Crystal & Symmetry & Case & Theory & Remark & Result & lab value \\
\hline
trigonal MoReS3Se & P3m1 & -1.5% uniaxial strain along [1-100] & r2SCAN & - & density of states within about 0.2 eV of the Fermi level 0.383 states/eV per atom & - \\
TaNbC2 & P-6m2 & - & PBEsol & - & density of states within about 0.2 eV of the Fermi level 0.790 states/eV per atom; mean Fermi velocity 3.477 10⁵ m/s & - \\
TaW2CN2 & P3m1 & - & PBE & - & density of states within about 0.2 eV of the Fermi level 0.316 states/eV per atom & - \\
tetragonal MnCo3 intermetallic & P4/mmm & -1% biaxial strain in the (001) plane & PBE & - & density of states within about 0.2 eV of the Fermi level 0.991 states/eV per atom; mean Fermi velocity 2.351 10⁵ m/s; spin polarisation near the Fermi level -46.04 %; largest spin moment on one atom 3.160 μB; energy relative to the unstrained cell 1.243 meV/atom; mean in-plane stress, positive in tension -1.781 GPa & unstrained Co0.75Mn0.25 (alloy, Fm-3m): ordered moment = 0.6 μB (for Co, average moment) \\
tetragonal barium tin lead oxide (Ba2SnPbO6) & P4/mmm & - & PBEsol & doubtful & density of states within about 0.2 eV of the Fermi level 0.048 states/eV per atom & - \\
monoclinic NiZnGa4 intermetallic & C2/m & -2.25% biaxial strain in the (001) plane & PBEsol & - & density of states within about 0.2 eV of the Fermi level 0.320 states/eV per atom; mean in-plane stress, positive in tension -3.500 GPa & - \\
tetragonal Ni2Cu intermetallic & I4/mmm & - & LDA & - & density of states within about 0.2 eV of the Fermi level 1.859 states/eV per atom; mean Fermi velocity 1.851 10⁵ m/s; spin polarisation near the Fermi level -50.84 %; largest spin moment on one atom 0.354 μB & - \\
fcc In & - & - & PBEsol & - & density of states within about 0.2 eV of the Fermi level 0.461 states/eV per atom; mean Fermi velocity 14.33 10⁵ m/s; shear modulus (Hill average) 4.19 GPa; Young's modulus (Hill average) 12.18 GPa; energy relative to the bcc structure -11.28 meV/atom; Poisson's ratio (Hill average) 0.455 & In (A6 (tetragonal), I4/mmm): Young's modulus = 10.69 GPa; In (I4/mmm): Poisson's ratio = 0.45 (298 K); In (tetragonal, I4/mmm): shear modulus = 3.8 GPa \\
monoclinic iron cobalt telluride (FeCo2Te4) & C2/m & - & PBE & - & density of states within about 0.2 eV of the Fermi level 0.678 states/eV per atom; spin polarisation near the Fermi level -13.88 %; largest spin moment on one atom 1.239 μB & - \\
rhombohedral zirconium vanadium carbide (ZrVC2) & R-3m & on the lattice of TiVC2 & WC & - & density of states within about 0.2 eV of the Fermi level 0.356 states/eV per atom; mean Fermi velocity 4.692 10⁵ m/s & - \\
tetragonal barium iron niobium oxide (Ba2FeNbO6) & P4/mmm & +0.8% biaxial strain in the (110) plane & PBE & - & density of states within about 0.2 eV of the Fermi level 0.208 states/eV per atom; spin polarisation near the Fermi level -58.86 %; largest spin moment on one atom 3.815 μB; energy relative to the unstrained cell 1.359 meV/atom; mean in-plane stress, positive in tension 1.907 GPa & - \\
tetragonal Hg3SnS2Te2 & P4/mmm & on the lattice of Pb3SnS2Te2 & r2SCAN & - & density of states within about 0.2 eV of the Fermi level 0.396 states/eV per atom & - \\
tetragonal BaPbZrNbO6 & P4mm & - & LDA & - & density of states within about 0.2 eV of the Fermi level 0.250 states/eV per atom & - \\
hexagonal manganese arsenide (MnAs) & P63/mmc & - & PBE & - & density of states within about 0.2 eV of the Fermi level 0.709 states/eV per atom; mean Fermi velocity 3.341 10⁵ m/s; spin polarisation near the Fermi level -16.83 %; largest spin moment on one atom 2.572 μB & ordered moment = 2.7 μB (powder, for Mn, 293 K, form factor extrapolated to H = 0, neutron diffraction) \\
tetragonal Ga5NSb4 & P4/mmm & - & PBE+D3 & doubtful & density of states within about 0.2 eV of the Fermi level 0.443 states/eV per atom & - \\
PdAu7 & Cmmm & -1% uniaxial strain along [100] & WC & - & density of states within about 0.2 eV of the Fermi level 0.314 states/eV per atom; uniaxial stress, positive in tension -0.372 GPa & - \\
orthorhombic iron nickel boride (FeNiB2) & Pmn21 & - & AM05 & doubtful & density of states within about 0.2 eV of the Fermi level 0.280 states/eV per atom & - \\
copper oxide (CuO) & - & ultrathin sheet & MS2 & - & density of states within about 0.2 eV of the Fermi level 0.407 states/eV per atom & - \\
AlCo & Pm-3m & on the lattice of HfCo & PBE & - & density of states within about 0.2 eV of the Fermi level 0.892 states/eV per atom; mean Fermi velocity 3.297 10⁵ m/s; spin polarisation near the Fermi level -1.05 %; largest spin moment on one atom 0.625 μB & - \\
orthorhombic NbNBr & Pmn21 & +0.5% uniaxial strain along [100] & r2SCAN & - & density of states within about 0.2 eV of the Fermi level 0.423 states/eV per atom & - \\
cubic HfZr2Zn intermetallic & Fm-3m & - & PBE & - & density of states within about 0.2 eV of the Fermi level 1.220 states/eV per atom; mean Fermi velocity 2.923 10⁵ m/s & - \\
tetragonal FePt2Ni intermetallic & P4/mmm & - & r2SCAN & - & density of states within about 0.2 eV of the Fermi level 0.555 states/eV per atom; spin polarisation near the Fermi level -50.88 %; largest spin moment on one atom 3.449 μB & - \\
trigonal titanium molybdenum nitride (TiMoN2) & P-3m1 & +2% uniaxial strain along [1-100] & PBE & - & density of states within about 0.2 eV of the Fermi level 0.319 states/eV per atom; mean Fermi velocity 3.378 10⁵ m/s; energy relative to the unstrained cell 5.259 meV/atom; uniaxial stress, positive in tension 8.481 GPa & - \\
orthorhombic Zr4CN3 & Cmmm & - & SCAN & - & density of states within about 0.2 eV of the Fermi level 0.276 states/eV per atom & - \\
cubic Pd & Fm-3m & - & WC & - & density of states within about 0.2 eV of the Fermi level 2.139 states/eV per atom; mean Fermi velocity 2.956 10⁵ m/s & - \\
cubic W & Im-3m & - & BLYP & - & density of states within about 0.2 eV of the Fermi level 0.497 states/eV per atom; mean Fermi velocity 7.933 10⁵ m/s & - \\
TiMoCo2 & Cmmm & - & PBE & - & density of states within about 0.2 eV of the Fermi level 1.045 states/eV per atom; mean Fermi velocity 3.387 10⁵ m/s & - \\
WC-type NbN & P-6m2 & -0.5% uniaxial strain along [0001] & PBE & - & density of states within about 0.2 eV of the Fermi level 0.118 states/eV per atom; energy relative to the unstrained cell 0.655 meV/atom; uniaxial stress, positive in tension -3.538 GPa & - \\
rhombohedral titanium chromium oxide (TiCr3O6) & R3 & - & LDA & - & density of states within about 0.2 eV of the Fermi level 0.418 states/eV per atom; spin polarisation near the Fermi level -91.24 %; largest spin moment on one atom 2.950 μB & - \\
CoMnO3 & R-3 & - & PBEsol & not the ground state & density of states within about 0.2 eV of the Fermi level 0.802 states/eV per atom; spin polarisation near the Fermi level -50.21 %; largest spin moment on one atom 2.746 μB & - \\
trigonal CdCu3S2Se2 & P3m1 & at 8 GPa & PBEsol & - & density of states within about 0.2 eV of the Fermi level 0.639 states/eV per atom & - \\
hexagonal sodium antimonide (NaSb) & P63/mmc & started as wurtzite & PBEsol+D3(BJ) & - & density of states within about 0.2 eV of the Fermi level 0.752 states/eV per atom & - \\